DFT results

compound, space group, system, functional, result, lab value
Ni₃In₅Al, "P3m1, trigonal", -, MACE-MPA-0 (machine-learned potential), minimum optical phonon frequency ω_min at the Γ point (imaginary modes negative) 56.83 cm⁻¹, -
mercury, "R3̄m, rhombohedral", -, PET-MAD-S 1.6 (machine-learned potential), bulk modulus B 25 GPa, "Hg (solid, R-3m): bulk modulus 38.2 GPa (isothermal)"
Pt₃Zn₃Bi₂, "Pmm2, orthorhombic", -, PBEsol, formation energy per atom -0.08 eV/atom, -
MgCr2O4, I41/amd, -, PBE+U, V/N 10.8 Å³/atom, volume 10.31 Å³/atom (diffraction)
rock-salt indium arsenide, -, -, MACE-MPA-0 (machine-learned potential), V/N 23.4 Å³/atom, InAs (F-43m): volume 27.79 Å³/atom (diffraction)
cubic tin(II) telluride, -, -, PET-MAD-S 1.6 (machine-learned potential), formation energy per atom -0.28 eV/atom, formation enthalpy -60.67 kJ/mol
CaCd₃Zn₂S₆, "P3m1, trigonal", -, PET-MAD-S 1.6 (machine-learned potential), formation energy per atom -1.06 eV/atom, -
CoAuRuAl, Pmmm, at 9 GPa, LDA, D(E) averaged from about 0.2 eV below to about 0.2 eV above EF 1.222 states/eV per atom; Fermi velocity averaged over the Fermi surface 2.140 10⁵ m/s; spin polarization near the Fermi level -45.49 %; maximum atom-resolved spin moment 1.333 Bohr magnetons, -
tetragonal perovskite BTO, -, under biaxial strain of +1% in the (001) plane, PBEsol, V/N 12.9 Å³/atom, "unstrained BaTiO3 (P4mm): volume 12.81 Å³/atom (298 K, diffraction)"
ordered InP₀.₅Sb₀.₅, "R3m, rhombohedral", -, PBEsol, V/N 29.9 Å³/atom, -
SnZrS2Se2, -, sheet, PBEsol, mean NN distance 2.608 angstrom; thickness between the outermost atoms 3.290 angstrom; unit cell dimension a 3.658 angstrom; b lattice parameter 6.500 angstrom; avg. NN distance at the Zr site (6 neighbors) 2.643 angstrom, -
InVP₂Br₂, "P6̄m2, hexagonal", under biaxial strain of +1% in the (0001) plane, PBE+D3(BJ), D(E) averaged from about 0.2 eV below to about 0.2 eV above EF 0.591 states/eV per atom; elastic strain energy 1.627 meV/atom; mean in-plane normal stress in the tension-positive convention 1.198 GPa, -